DFT results

According to rev-vdW-DF2, TaPtSe4 [P-3m1] has a lattice constant a of 3.616 Å and a lattice constant c of 11.76 Å.
According to MACE-MPA-0 (machine-learned potential), the neutral point defect V_{Si} in GeN₄SiZn₂ [#7] (32-atom supercell, elemental reference states) has a formation energy of 10.54 eV.
At the DFT-LDA level, a neutral As vacancy in CuAu-ordered GaAlAs2 [P-4m2] (64-atom cell) shows a mean outward shift of the defect site's first shell of neighbours of -0.304 Å and a largest shift of a host atom of 0.323 Å.
According to PBE0@PBE, K2Zn6O7 [P42/mnm] has a calculated smallest direct gap of 3.327 eV.
At the PBE+D3(BJ) level, the neutral point defect V_{W} in 2H-Se₂W [#194] (in the tungsten-rich limit, using a cell of 24 atoms) shows a formation energy of 4.83 eV.
According to HSE06 hybrid DFT, MgO has a calculated band gap of 6.45 eV. When MgO (Fm-3m) is measured, the band gap is 7.8 eV (direct).
According to DFT-LDA, Br₄F₂Zn₃ [#139] has a volume of 23.0 Å³/atom.
According to r2SCAN meta-GGA, a neutral Sn vacancy in SnSi7 [Pmm2] (32-atom cell, Si-rich) (remark: doubtful: it includes the strain energy of another functional's geometry) has a formation energy of 3.66 eV.
At the DFT (PBE) level, zinc blende GeSi(1 1 0) (H-passivated thin film, t = 9.9 Å) shows an ionization potential of 4.55 eV.
At the revPBE+D3(BJ) level, CaC2-type LuC2 [I4/mmm] shows a density of states within about 0.2 eV of the Fermi level of 0.227 states/eV per atom and a mean Fermi velocity of 10.27 10⁵ m/s.
At the LAK level, cubic HgTe(1 1 0) [#216] (film thickness 14.1 Å) shows an ionization potential of 5.02 eV. In experiments on HgTe (F-43m), the ionisation energy is 5.5 eV (photoelectric threshold).
At the PBE+D3(BJ) level, an isolated sheet of MoS₄W [#8] (number of layers: 3) (remark: doubtful) shows an ionization potential of 5.09 eV.
According to PET-OMAD-S (machine-learned potential), the neutral point defect Sc_{Al} in AlN₄Sc₃ [#47] (+0.75% equibiaxial strain in (100) ∥ cubic {110}, supercell size: 32 atoms, pure elemental reservoirs) has a formation energy of -2.01 eV.
At the DFT (PBEsol) level, Cd₃S₄Zn [#215] shows a lattice constant a of 5.705 Å.
According to r2SCAN meta-GGA, the (110) surface of rock-salt InN [Fm-3m] (11.5 Å film) has a density of states within about 0.2 eV of the Fermi level of 0.127 states/eV per atom.
At the PET-OMat-S+D3(BJ) (machine-learned potential) level, Cd₄S₂SeTe [#121] shows a volume of 28.3 Å³/atom.
According to DFT (PBE), GeSi₃Ti₂ [#5] has a density of states within about 0.2 eV of the Fermi level of 0.376 states/eV per atom.
According to r2SCAN meta-GGA, the neutral point defect Au_{Mg} in CsCl-type AuMg (in the magnesium-rich limit, using a cell of 32 atoms) has a formation energy of 2.15 eV.
According to DFT (PBEsol), a neutral Sb vacancy in Al5P3Sb2 [I-4m2] (30-atom cell, from the pure elements) has a formation energy of 2.51 eV.
At the DFT (PBEsol) level, AlTaO4 [Pbcn] shows a lattice constant a of 4.472 Å, a lattice constant b of 11.29 Å, a lattice constant c of 4.763 Å, a density of 7.510 g/cm³, a mean distance to the nearest neighbour of 1.890 Å and a shortest distance between two atoms of 1.878 Å. Experiment gives it a = 4.473, b = 11.308, c = 4.775 Å (diffraction, on the paper's own axes) and a density of 7.47 g/cm³ (alumotantite).
At the DFT-LDA level, AsFe₂S₂Sb(0 1 0) [#7] (film thickness 5.8 Å) (remark: doubtful) shows an electron affinity of 4.68 eV.
According to DFT-LDA, NTi(0 0 1) (film thickness 4.2 Å) has a density of states within about 0.2 eV of the Fermi level of 0.524 states/eV per atom.
According to rev-vdW-DF2, an isolated sheet of C [#166] (number of layers: 4) (remark: doubtful) has a work function of 4.44 eV. In experiments on C (graphene, P63/mmc), the work function is 4.6 eV (monolayer).
According to DFT (PBEsol), Cu substituting for Pd in B2 MnPd [Pm-3m] (1 in 16) has a lattice constant a of 3.046 Å, a mean distance from the doped site to its 8 nearest neighbours of 2.594 Å and a change in volume per atom of -0.496 %.